Simulation summary

Formula  Symmetry  Case  Method  Remark  Result  measured
W2S3Se  P2/m  -  LDA  doubtful: it includes the strain energy of another functional's geometry  ΔE vs. Pmm2 order -2.043 meV/atom  -
rhombohedral ordered Ti0.5Zr0.5O2  R-3m  at 20 gigapascals  GGA-PBEsol  -  theoretical energy gap 1.84 eV  Ti0.5Zr0.5O2 (alloy, Pbcn) at ambient pressure: band gap 3.65 eV (diffuse reflectance at room temperature)